Calculated properties

Formula	Symmetry	System	Method	Remark	Result	lab value
TiTa2Mo5	I4/mmm	-1.6% uniaxial strain along [110]	EAM (force field)	-	cell volume per atom 16.2 A^3/atom	-
monoclinic MnFeO<sub>3</sub>	P2<sub>1</sub>/m	-	hybrid DFT (HSE06)	-	maximum local spin moment 3.665 μB	-
monoclinic Co<sub>2</sub>Ru<sub>2</sub>MoNb	Cm	-	DFT (r2SCAN)	-	computed band-gap energy 0.00 eV	-
hexagonal Bi<sub>2</sub>ZnHf<sub>6</sub>	P-62m	-	SOGGA11	-	computed band-gap energy 0.00 eV	-
rhombohedral BSe (boron monoselenide)	R-3m	-	hybrid DFT (HSE06)	-	computed lowest direct band-gap energy E<sub>dir</sub> 3.944 eV	-
tetragonal TiS (titanium monosulphide)	I4<sub>1</sub>md	-	DFT (r2SCAN)	-	density 4.471 g/cc; average nearest-neighbor distance 2.477 Å; unit-cell parameter a 3.233 Å; c-axis lattice parameter 11.36 Å; average distance from the Ti site to its 6 nearest neighbors 2.479 Å	TiS (hexagonal, P63/mmc): density 4.46 g/cm³ (theoretical density)
monoclinic H<sub>4</sub>MnO<sub>2</sub>Cl<sub>2</sub>	C2/m	-3% strain applied along the [001] axis	CHGNet 0.3.0 (machine-learned potential)	not the ground state; doubtful: it relaxed to a cell whose proportions differ from the given one's by over 8%	cell volume per atom 14.6 A^3/atom	unstrained H4MnO2Cl2 (C2/m): volume 13.22 Å³/atom (diffraction)
tetragonal Ni<sub>2</sub>Fe<sub>5</sub>Mn	P4/mmm	-	PET-OMat-S (machine-learned potential)	-	bulk modulus 136 GPa	-